DFT results

| Formula | Symmetry | System | Functional | Calculated band gap [eV] | experiment |
|---|---|---|---|---|---|
| triclinic AlIn3N2PAs | P1 | uniaxially strained by -1% along [001] | TASK | 1.11 | - |
| hexagonal Ru7Pt | P-6m2 | - | vdW-DF2 | 0.00 | - |
| Cd4SnS3Se2 | Imm2 | - | HSE | 0.00 | - |
| rhombohedral Cd3Zn2Se2Te3 | R3m | biaxially strained by +0.75% in the (0001) plane | r²SCAN | 0.83 | - |
| orthorhombic SiSSe | Ima2 | biaxially strained by +2% in the (010) plane | HSE06+D3 | 3.52 | - |
| hexagonal MoRu2Ni | P-6m2 | external pressure of 4.5 GPa | HSEsol | 0.00 | - |
| Ti3Au2Ga | P4/mmm | on the lattice of Ti3Pt2Ga | HSE | 0.00 | - |
| tetragonal CuLu3Sb2Te2 | P-4m2 | - | HISS | 2.05 | - |
| monoclinic AlNbO4 | P2/c | - | HSE | 4.86 | - |
| tetragonal Rb2In2PbSn | P4mm | under +5.4% shear between [001] and [110] | HISS | 0.00 | - |
| beta-cristobalite-type GeO2 | I-42d | - | evGW@r²SCAN | 7.87 | GeO2 (rutile, P42/mnm): band gap 4.68 eV (10 K, optical absorption) |
| trigonal YAgSeS | P3m1 | biaxially strained by +1% in the (0001) plane | r²SCAN | 2.17 | - |